Calculated properties

Calculations on trigonal Zn2BeMgTe4 (#156) with DD-RSH-CAM yield a calculated largest energy gap near the Fermi level of 3.010 eV and a calculated HOMO-LUMO gap of 3.010 eV.
With DFT-HSE06, we obtain for a Sn substitutional on Nb (Sn_Nb) (site 2 of 2) in monoclinic MgGeNb2O8 (#8) (1 in 8) (remark: doubtful) a calculated largest energy gap near the Fermi level of 2.495 eV.
With DD-r2SCANH, we obtain for neutral H in an interstitial position (H_i) in triclinic GaSnCsF6 (#1) (27-atom cell) (remark: doubtful) a calculated largest energy gap near the Fermi level of 4.429 eV.
Calculations on the neutral N vacancy (V_N) (site 2 of 7) in rhombohedral Al3Ga3InN7 (#160) (42-atom cell) with DFT-PBEsol yield a calculated largest energy gap near the Fermi level of 0.927 eV and a calculated HOMO-LUMO gap of 0.000 eV.
Calculations on the neutral Al vacancy (V_Al) (site 4 of 4) in trigonal Al4GaInP6 (#156) (48-atom cell) with DFT-HSE06 (remark: doubtful: the moment doesn't fit the electron count, so bands are partly filled on this k-mesh) yield a calculated largest energy gap near the Fermi level of 0.890 eV, a calculated HOMO-LUMO gap of 0.000 eV, a total spin moment per cell of 1.5 Bohr magnetons and a maximum spin magnetic moment on a single atom of 0.304 Bohr magnetons.
Calculations on P substituting for Al in rhombohedral LaAlO3 (R-3c) (25% P) with WC yield a calculated largest energy gap near the Fermi level of 2.385 eV and a calculated HOMO-LUMO gap of 2.385 eV. Experiment gives undoped LaAlO3 (R-3c) a band gap of 5.6 eV (single crystal, optical measurement).
With PBEsol+U, we obtain for a W substitutional on Mo (W_Mo) (site 1 of 2) in triclinic Mo2AlLiO8 (#2) (1 in 8) a calculated largest energy gap near the Fermi level of 3.783 eV and a calculated HOMO-LUMO gap of 3.783 eV.
With DFT-HSE06, we obtain for a Hg substitutional on Zn (Hg_Zn) (next to 2 Se and 2 Te) in orthorhombic Zn4SSe2Te (#38) (1 in 16) a calculated largest energy gap near the Fermi level of 1.379 eV and a calculated HOMO-LUMO gap of 1.379 eV.
With vdW-DF2, we obtain for a Sb substitutional on S (Sb_S) (site 1 of 3) in orthorhombic Cu2AgPS4 (#31) (1 in 16) (remark: doubtful: the moment doesn't fit the electron count, so bands are partly filled on this k-mesh) a calculated largest energy gap near the Fermi level of 0.770 eV and a calculated HOMO-LUMO gap of 0.000 eV.
With PBE0-1/3, we obtain for the neutral Hg vacancy (V_Hg) (site 1 of 3) in orthorhombic Hg5O4Cl2 (#72) (44-atom cell) (remark: doubtful) a calculated largest energy gap near the Fermi level of 1.727 eV.
With DFT-PBEsol, we obtain for S substituting for O (site 4 of 7) in Y3TaO7 (P-1) (1 in 28) a calculated largest energy gap near the Fermi level of 3.042 eV and a calculated HOMO-LUMO gap of 3.042 eV.
Calculations on neutral antisite Y on the Sc sublattice (Y_Sc) (site 2 of 5) in rhombohedral InSc5YN7 (#160) (42-atom cell) with r2SCANh yield a calculated largest energy gap near the Fermi level of 1.293 eV and a calculated HOMO-LUMO gap of 1.293 eV.
Calculations on K4AuCuAs2 (C2/m) with r2SCAN+D3(BJ) yield a calculated largest energy gap near the Fermi level of 1.290 eV and a calculated HOMO-LUMO gap of 1.290 eV.
Calculations on Rh substituting for Sr (10-fold site) in Sr3V2O8 (R-3m) (1 in 6) with DFT-HSE06 yield a calculated largest energy gap near the Fermi level of 2.603 eV, a calculated HOMO-LUMO gap of 2.603 eV and a total spin moment per cell of 3 Bohr magnetons. In experiments on undoped Sr3V2O8 (R-3m), the optical gap is 3.75 eV (powder, diffuse reflectance edge).
With r2SCANh, we obtain for the neutral Te vacancy (V_Te) (site 3 of 7) in monoclinic Zn7CdSeTe7 (#6) (32-atom cell) a calculated largest energy gap near the Fermi level of 1.946 eV and a calculated HOMO-LUMO gap of 1.946 eV.
With DD-RSH-CAM, we obtain for a Sn substitutional on Bi (Sn_Bi) in monoclinic BiScK2Te4 (#10) (1 in 4) a calculated largest energy gap near the Fermi level of 1.226 eV, a calculated HOMO-LUMO gap of 0.262 eV and a maximum spin magnetic moment on a single atom of 0.156 Bohr magnetons.
Calculations on cubic SnRhMnTi (#216) with DFT-HSE06 yield a calculated largest energy gap near the Fermi level of 0.783 eV and a calculated HOMO-LUMO gap of 0.783 eV.
Calculations on a Se substitutional on Si (Se_Si) in 2H-SiC (#186) (1 in 18) with MN15-L yield a calculated largest energy gap near the Fermi level of 1.375 eV and a calculated HOMO-LUMO gap of 0.000 eV. Experiment gives undoped SiC (2H, P63mc) a band gap of 3.2 eV.
With HISS, we obtain for Mo substituting for Ga (4-fold site) in α-Ga4GeO8 (C2/m) (8.33% Mo) a calculated largest energy gap near the Fermi level of 3.001 eV, a calculated HOMO-LUMO gap of 2.169 eV, a total spin moment per cell of 1 Bohr magnetons and a maximum spin magnetic moment on a single atom of 0.588 Bohr magnetons.
Calculations on N substituting for O (site 2 of 7) in BaCdP2O7 (P-1) (1 in 28) with HISS yield a calculated largest energy gap near the Fermi level of 3.677 eV, a calculated HOMO-LUMO gap of 3.677 eV, a total spin moment per cell of 1 Bohr magnetons and a maximum spin magnetic moment on a single atom of 0.591 Bohr magnetons.
With GW (G0W0 from r2SCAN), we obtain for neutral H in an interstitial position (H_i) in dolomite-type CaB2SnO6 (40-atom cell) a calculated largest energy gap near the Fermi level of 2.767 eV and a calculated HOMO-LUMO gap of 2.506 eV.
With DFT-PBEsol, we obtain for tetragonal Ga2Se2Te (#109) a calculated largest energy gap near the Fermi level of 1.590 eV and a calculated HOMO-LUMO gap of 1.590 eV.
Calculations on tetragonal NbKO3 (#99) with AM05 yield a calculated largest energy gap near the Fermi level of 1.438 eV and a calculated HOMO-LUMO gap of 1.438 eV.
Calculations on monoclinic ZnCdMgSe3 (#8) with DSH yield a calculated largest energy gap near the Fermi level of 3.059 eV and a calculated HOMO-LUMO gap of 3.059 eV.
Calculations on cubic ordered Mg0.75Zn0.25O (#215) with TPSSh yield a calculated largest energy gap near the Fermi level of 3.747 eV and a calculated HOMO-LUMO gap of 3.747 eV.
With rSCAN, we obtain for a Sb substitutional on Ta (Sb_Ta) in rhombohedral TaLaBa2O6 (#148) (1 in 4) a calculated largest energy gap near the Fermi level of 4.252 eV and a calculated HOMO-LUMO gap of 4.252 eV.
With RS-DDH, we obtain for trigonal Al4Ga4Se7S (#156) a calculated largest energy gap near the Fermi level of 2.046 eV and a calculated HOMO-LUMO gap of 2.046 eV.
With DFT-HSE06, we obtain for hexagonal Zn3Sr4SF13 (#189) (middle pair) a calculated largest energy gap near the Fermi level of 3.239 eV, a calculated HOMO-LUMO gap of 1.606 eV, a total spin moment per cell of 2 Bohr magnetons and a maximum spin magnetic moment on a single atom of 0.616 Bohr magnetons.
With DFT-r2SCAN, we obtain for Na substituting for Al in MgAl2O4 (Cmcm) (25% Na) a calculated largest energy gap near the Fermi level of 4.774 eV and a calculated HOMO-LUMO gap of 0.000 eV.
Calculations on a La substitutional on Ba (La_Ba) in cubic ReZnBa2O6 (#225) (1 in 8) with r2SCAN+rVV10 yield a calculated largest energy gap near the Fermi level of 1.870 eV and a calculated HOMO-LUMO gap of 0.000 eV.
With MS0, we obtain for a Mg substitutional on Li (Mg_Li) (site 2 of 2) in rhombohedral PbCaLi2Cl6 (#146) (1 in 8) a calculated largest energy gap near the Fermi level of 3.632 eV and a calculated HOMO-LUMO gap of 0.863 eV.
With DFT-r2SCAN, we obtain for monoclinic MnCaGe2O7 (#5) a calculated largest energy gap near the Fermi level of 1.691 eV and a calculated HOMO-LUMO gap of 1.691 eV.